First-principles data

Crystal & Symmetry & Method & Result & experimental value \\
\hline
Mn₂MgAs₂ & P3̄m1, no. 164 & r2SCAN & absolute ratio of negative- to positive-Grüneisen mode contributions to thermal expansion at room temperature, calculated with r²SCAN 0.00 % & - \\
GaNbScC & P6̄m2, no. 187 & r2SCAN & absolute ratio of negative- to positive-Grüneisen mode contributions to thermal expansion at room temperature, calculated with r²SCAN 0.00 %; mean linear thermal expansion coefficient at room temperature within the full quasi-harmonic approximation (r2SCAN) 7.4 ppm/°C & - \\
Al₂Sc₆O & Fm3̄m, no. 225 & r2SCAN & absolute ratio of negative- to positive-Grüneisen mode contributions to thermal expansion at room temperature, calculated with r²SCAN 0.00 %; mean linear thermal expansion coefficient at room temperature within the full quasi-harmonic approximation (r2SCAN) 11.5 ppm/°C; estimated high-temperature thermal pressure coefficient (r2SCAN) 2.89 MPa/K & - \\
NaGe₂N₃ & Cmc2₁, no. 36 & r2SCAN & absolute ratio of negative- to positive-Grüneisen mode contributions to thermal expansion at room temperature, calculated with r²SCAN 1 %; mean linear thermal expansion coefficient at room temperature within the full quasi-harmonic approximation (r2SCAN) 5.6 ppm/°C; r2SCAN thermoelastic relaxation strength Δ at room temperature 5.05 parts per thousand & - \\
MnCo3B4 & Pm & r2SCAN & absolute ratio of negative- to positive-Grüneisen mode contributions to thermal expansion at room temperature, calculated with r²SCAN 0.00 %; mean linear thermal expansion coefficient at room temperature within the full quasi-harmonic approximation (r2SCAN) 10.6 ppm/°C; thermal mismatch stress per kelvin on silicon (r2SCAN thermal expansion) 3.70 MPa/K & - \\
Ni15PtGe4 & P4/mmm & r2SCAN & absolute ratio of negative- to positive-Grüneisen mode contributions to thermal expansion at room temperature, calculated with r²SCAN 0.00 %; mean linear thermal expansion coefficient at room temperature within the full quasi-harmonic approximation (r2SCAN) 13.4 ppm/°C & - \\
MgPt5P & P4/mmm & r2SCAN & absolute ratio of negative- to positive-Grüneisen mode contributions to thermal expansion at room temperature, calculated with r²SCAN 0.00 %; mean linear thermal expansion coefficient at room temperature within the full quasi-harmonic approximation (r2SCAN) 10.3 ppm/°C; isentropic pressure derivative of temperature (∂T/∂p)_S at room temperature (r2SCAN meta-GGA) 3.32 K/GPa & - \\
zincblende BeTe & - & r2SCAN & absolute ratio of negative- to positive-Grüneisen mode contributions to thermal expansion at room temperature, calculated with r²SCAN 0.00 %; mean linear thermal expansion coefficient at room temperature within the full quasi-harmonic approximation (r2SCAN) 8.6 ppm/°C & linear thermal expansion coefficient 7.66 10⁻⁶/K (zinc blende, 300 K) \\
Al₇Cu₁₆Tm₆ & Fm3̄m, no. 225 & r2SCAN & absolute ratio of negative- to positive-Grüneisen mode contributions to thermal expansion at room temperature, calculated with r²SCAN 0.00 %; mean linear thermal expansion coefficient at room temperature within the full quasi-harmonic approximation (r2SCAN) 14.3 ppm/°C; estimated high-temperature thermal pressure coefficient (r2SCAN) 4.47 MPa/K & - \\
AlMo₂TiC₂ & P6₃/mmc, no. 194 & r2SCAN & absolute ratio of negative- to positive-Grüneisen mode contributions to thermal expansion at room temperature, calculated with r²SCAN 0.00 %; mean linear thermal expansion coefficient at room temperature within the full quasi-harmonic approximation (r2SCAN) 7.0 ppm/°C & linear thermal expansion coefficient 9 10⁻⁶/K (polycrystal, 98.3% dense, 350 to 1100 K) \\
Li₂Rb₂SiO₄ & P1̄, no. 2 & r2SCAN & absolute ratio of negative- to positive-Grüneisen mode contributions to thermal expansion at room temperature, calculated with r²SCAN 0.00 %; E·⟨αL⟩² (⟨αL⟩ from r2SCAN at room temperature) 31.0 J/(m³ K²) & - \\
AgCo₄Sc₅ & P4/mmm, no. 123 & r2SCAN & absolute ratio of negative- to positive-Grüneisen mode contributions to thermal expansion at room temperature, calculated with r²SCAN 0.00 %; mean linear thermal expansion coefficient at room temperature within the full quasi-harmonic approximation (r2SCAN) 12.0 ppm/°C; abs(mean αL − 21 × 10⁻⁶/K) at room temperature (r²SCAN) 9.6 ppm/°C & - \\
Hf₂Ba₃O₇ & I4/mmm, no. 139 & r2SCAN & absolute ratio of negative- to positive-Grüneisen mode contributions to thermal expansion at room temperature, calculated with r²SCAN 1 %; mean linear thermal expansion coefficient at room temperature within the full quasi-harmonic approximation (r2SCAN) 8.5 ppm/°C; largest principal thermal expansion coefficient at room temperature calculated with r2SCAN 10.6 ppm/°C; minimum eigenvalue of the thermal expansion tensor at room temperature calculated with r2SCAN 6.7 ppm/°C; coefficient of linear thermal expansion α along the lowest-expansion axis (300 K, r²SCAN) 6.7 ppm/°C & - \\
breithauptite (NiSb) & P6₃/mmc, no. 194 & r2SCAN & absolute ratio of negative- to positive-Grüneisen mode contributions to thermal expansion at room temperature, calculated with r²SCAN 0.00 %; mean linear thermal expansion coefficient at room temperature within the full quasi-harmonic approximation (r2SCAN) 14.2 ppm/°C; thermal mismatch stress per kelvin on silicon (r2SCAN thermal expansion) 2.28 MPa/K & - \\
Fe₄ZrHf & F4̄3m, no. 216 & r2SCAN & absolute ratio of negative- to positive-Grüneisen mode contributions to thermal expansion at room temperature, calculated with r²SCAN 0.00 %; mean linear thermal expansion coefficient at room temperature within the full quasi-harmonic approximation (r2SCAN) 8.2 ppm/°C & - \\
Li₂Cs₂SiO₄ & P1̄, no. 2 & r2SCAN & absolute ratio of negative- to positive-Grüneisen mode contributions to thermal expansion at room temperature, calculated with r²SCAN 0.00 %; mean linear thermal expansion coefficient at room temperature within the full quasi-harmonic approximation (r2SCAN) 20.7 ppm/°C; E·⟨αL⟩² (⟨αL⟩ from r2SCAN at room temperature) 20.0 J/(m³ K²) & - \\